compound  symmetry  system  theory  remark  result  expt.
monoclinic CoF5Na2  C2/c, #15  -  r²SCAN  -  max. atomic spin moment ms 3.230 Bohr magnetons  -
cubic BaF2  Fm-3m  -3% biaxial strain in the (110) plane, other dimensions held  PW91  -  lowest zone-center optical phonon frequency (negative if imaginary) 194.1 cm-1  -
simple cubic Sb  -  -  PBE+SOC  -  volume per atom 30.1 Å^3/atom  volume 31.55 Å³/atom (diffraction)
trigonal ordered Hg0.25Zn0.75S0.75Se0.25  P3m1, #156  -  GGA-PBE  -  E_form -0.58 eV/atom  -
hexagonal BaI2PSc  P-6m2, #187  at 6 GPa  r²SCAN+rVV10  -  electron effective mass m* 1.03 m_e  -
trigonal CoNi2Si3Zr3  P3m1, #156  -  GGA-PBEsol  doubtful: it includes the strain energy of another functional's geometry  E_form -0.49 eV/atom  -
orthorhombic Li2ScTa  Pmm2, #25  ε_[100] = +1.5%, uniaxial  r²SCAN  doubtful: the average over energy may be far from the value at the Fermi level itself, and can even change the other way  density of states N(E) averaged over approximately EF ± 0.2 eV 0.683 states/eV per atom  -
orthorhombic Al2BGaNSb3  Amm2, #38  -  GGA-PBEsol  -  volume per atom 21.0 Å^3/atom  -
In2Al4NP5  Cm  +1.5% uniaxial strain along [100]  r²SCAN  -  lattice parameter a 20.39 Å; cell length b 3.808 Å; c lattice constant 6.669 Å; D_calc 3.451 g/cm3; mean nearest-neighbour distance 2.257 Å; shortest In–X distance (X in the first shell) 2.245 Å  -
orthorhombic AsGaIn2Sb2  Imm2, #44  +3.6% biaxial strain parallel to (010)  GGA-PBEsol  -  computed Eg 0.00 eV  -
monoclinic ordered Ta1.5Nb1.5Br8  Cm, #8  -  SevenNet-l3i5+D3(BJ) (machine-learned potential)  without LO-TO splitting  top zone-centre optical mode 280 cm-1  -
Sr2MnO4  I4/mmm  +1% uniaxial strain along [110]  PET-OMat-S (machine-learned potential)  -  energy difference ΔE with respect to the unstrained lattice 0.719 meV atom⁻¹; uniaxial tensile stress (negative in compression) 1.681 GPa  -
wurtzite AsGa  P6_3mc, #186  -1.5% biaxial strain parallel to (0001)  PBEsol+D3  -  volume per atom 22.1 Å^3/atom  unstrained AsGa (F-43m): volume 22.59 Å³/atom (diffraction)
monoclinic S2Se2TiW  Cm, #8  -  PBE+D3(BJ)  -  D_calc 6.646 g/cm3; mean nearest-neighbour distance 2.443 Å; lattice parameter a 12.21 Å; cell length b 3.274 Å; c lattice constant 5.762 Å; β (conventional cell) 100.1 °  -
tetragonal Br2Fe2O5Sr3  I4/mmm, #139  -  PBE+D2  -  density of states N(E) averaged over approximately EF ± 0.4 eV 0.313 states/eV per atom; spin polarisation near the Fermi level -26.09 %; max. atomic spin moment ms 3.088 Bohr magnetons  ordered moment 4.07 μB (for Fe, at 2 K, by neutron diffraction, on a powder)
Mg5Zn2O7  C2/m  -  GGA-PBEsol  -  E_form -2.37 eV/atom  -